r²SCAN gives a random substitutional alloy of Cu2Zn0.25Fe0.75SiS4 in Pmn2_1, orthorhombic a cell volume per atom of 17.9 Å3/atom. r2SCAN+U gives a random substitutional alloy of Mg(TixCr1−x)2O4 (x = 0.75) in P1, triclinic a cell volume per atom of 11.0 Å3/atom. r2SCAN+U gives AgFe2Mo3O12 in P-1, triclinic a cell volume per atom of 14.3 Å3/atom. In the lab, ZrTe (Pnma) shows a volume of 24.20 Å³/atom (293 K, diffraction). r²SCAN predicts that MnP-type ZrTe has a cell volume per atom of 24.8 Å3/atom.